DFT results

Calculations on Ga1 Y1 in Cmcm, no. 63 with HSEsol yield a volume of 23.4 Å³ per atom. Experiment gives Ga1 Y1 (Cmcm) a volume of 23.79 Å³/atom (diffraction).

Calculations on B20 RuGe in P213, no. 198 with r²SCAN+rVV10 yield a cohesive energy of 5.66 eV per atom.

With optB86b-vdW, we obtain for cerium tetraboride in P4/mbm, no. 127 a formation energy of -0.64 eV per atom.

Calculations on USi2 in I41/amd with LDA yield a volume of 17.1 Å³ per atom. In the lab, it shows a volume of 18.14 Å³/atom (diffraction).

Calculations on iridium(IV) selenide in Pnma, no. 62 (with r2SCAN cell and atomic positions) with LC-ωPBE yield a calculated least direct gap of 5.17 eV.

Calculations on Ba3 Cs2 O14 P4 in P212121, no. 19 with r²SCAN+D4 yield a volume of 17.5 Å³ per atom. Experiment gives it a volume of 17.60 Å³/atom (296 K, diffraction).

Calculations on berndtite (stannic sulfide) in P-3m1, no. 164 with B3LYP (remark: it relaxed far from the starting structure) yield a static dielectric constant of 9.5. Experimentally, SnS2 (P-3m1) has a static permittivity of 6.2 (along c).

With PBE0, we obtain for fangite (Tl3AsS4) a lattice constant a of 9.204 Å, a lattice constant b of 11.120 Å and a lattice constant c of 9.299 Å. In experiments on it, a = 8.894, b = 10.855, c = 9.079 Å (diffraction, on the paper's own axes).

Calculations on K1 O10 V4 in Cmcm, no. 63 with LDA yield a formation energy of -2.63 eV per atom.

Calculations on cadmium dichloride in R-3m, no. 166 with r²SCAN0 yield a highest phonon at Γ with LO-TO splitting of 239 cm⁻¹.

With BEEF-vdW, we obtain for dipotassium magnesium dicarbonate in R-3m, no. 166 an isotropic shear modulus of 26.5 GPa, an isotropic Young's modulus of 67.8 GPa, an isotropic Poisson's ratio of 0.282, an elastic constant C11 of 147 GPa, an elastic constant C12 of 47.5 GPa and an elastic constant C13 of 22.1 GPa.

With B3LYP, we obtain for orthorhombic calcium dichloride in Pnnm, no. 58 a calculated least direct gap of 7.05 eV. Experimentally, it has a band gap of 10.5 eV (single crystal, XPS and quantum yield).